Simulation summary

Crystal & Space group & Case & Theory & Remark & Result & measured \\
\hline
Zn₅HgO₆ & #12 & - & BEEF-vdW & - & formation energy per atom -1.08 eV atom⁻¹ & - \\
KInO₂ & #164 & - & rMGGAC & doubtful & direction-averaged hole mass m_h (harmonic mean) 1.655 m_0 & - \\
CsScS2 & R-3m & - & r²SCAN & - & direction-averaged hole mass m_h (harmonic mean) 0.540 m_0 & - \\
HfCu₄Pt & #216 & - & r²SCAN & - & volume per atom 13.2 Å^3/atom & - \\
IrCoSi₂ & #31 & - & r²SCAN & - & formation energy per atom -0.56 eV atom⁻¹ & - \\
niobium diarsenide (NbAs₂) & #12 & - & r²SCAN & - & volume per atom 18.2 Å^3/atom & volume = 18.01 Å³/atom (295 K, diffraction) \\
MoCu & #59 & same cell size and shape as TaCu & LDA & - & electronic DOS in a window of about ±0.2 eV centered on the Fermi energy 0.838 states/eV per atom; average electron speed at the Fermi level 3.284 10⁵ m/s & - \\
BaMn₂Sb₂ & #69 & - & LDA & - & electronic DOS in a window of about ±0.4 eV centered on the Fermi energy 1.028 states/eV per atom; spin polarization near E_F -26.79 %; maximum local spin moment 3.180 μ_B & BaMn2Sb2 (tetragonal ThCr2Si2-type, I4/mmm): ordered moment = 3.83 μB (single crystal, for Mn, 6 K, single-crystal neutron diffraction) \\
Ti₂S₂SeTe & #156 & - & r2SCAN+D3(BJ) & - & volume per atom 21.6 Å^3/atom & - \\
TiSi2C3 & P3m1 & +1% biaxial strain in the (10-10) plane, other dimensions held & WC & - & computed direct gap E_g,dir 1.192 eV & - \\
ZrNiSi2 & Pmma & on the lattice of ZrTiSi2 & HSE06 & - & computed energy gap 0.00 eV & - \\
ZrCuSn & P63mc & +1% biaxial strain in the (0001) plane & r²SCAN & - & lowest ω_opt(Γ) (< 0 if imaginary) 93.52 cm^-1 & - \\
CsH₂N & #8 & ε_biax = -1% in the (100) plane & PBEsol+SOC & - & computed direct gap E_g,dir 1.923 eV & - \\
V₃Cr₂W₇ & #71 & ε_biax = +3.6% in the (100) plane & r²SCAN & - & lowest ω_opt(Γ) (< 0 if imaginary) 107.5 cm^-1 & - \\
TiCuGe & #129 & - & LDA & - & electronic DOS in a window of about ±0.2 eV centered on the Fermi energy 0.499 states/eV per atom & - \\
Ca₂ReNi₂ & #12 & - & r²SCAN & - & electronic DOS in a window of about ±0.4 eV centered on the Fermi energy 0.814 states/eV per atom; polycrystalline shear modulus in the Voigt-Reuss-Hill approximation 40.68 GPa; E_VRH 104.9 GPa; maximum zone-centre vibrational frequency of the computational cell 255.4 cm^-1; ν (Hill average) 0.289; isotropic aggregate V_P 4.517 km/s & - \\
barium iron tantalate (Ba₂FeTaO₆) & #225 & - & HSE06 & not the ground state & formation energy per atom -2.80 eV atom⁻¹ & - \\
ZnH2CdO2Cl2 & P3m1 & - & LDA & - & conduction-band effective mass 0.31 m_0 & - \\
caesium tellurate (Cs₂TeO₄) & #121 & - & PBEsol & - & formation energy per atom -1.43 eV atom⁻¹ & - \\
alpha-oxygen (O) & - & at a pressure of 4.5 GPa & HSE06+D3(BJ) & without LO-TO splitting & ω_max(Γ) 1748 cm^-1 & - \\
SrZnO2 & R-3m & at 3 GPa & PBEsol+D3(BJ)+U & - & volume per atom 16.9 Å^3/atom & SrZnO2 (Pnma) at ambient pressure: volume = 13.90 Å³/atom (diffraction) \\
IrPt₃Si₈ & #221 & - & LDA & - & electronic DOS in a window of about ±0.4 eV centered on the Fermi energy 0.167 states/eV per atom & - \\
YTiAl₄ & #216 & - & PBEsol & - & volume per atom 17.8 Å^3/atom & - \\
KAuO & I4/mmm & - & r²SCAN & - & conduction-band effective mass 0.57 m_0 & - \\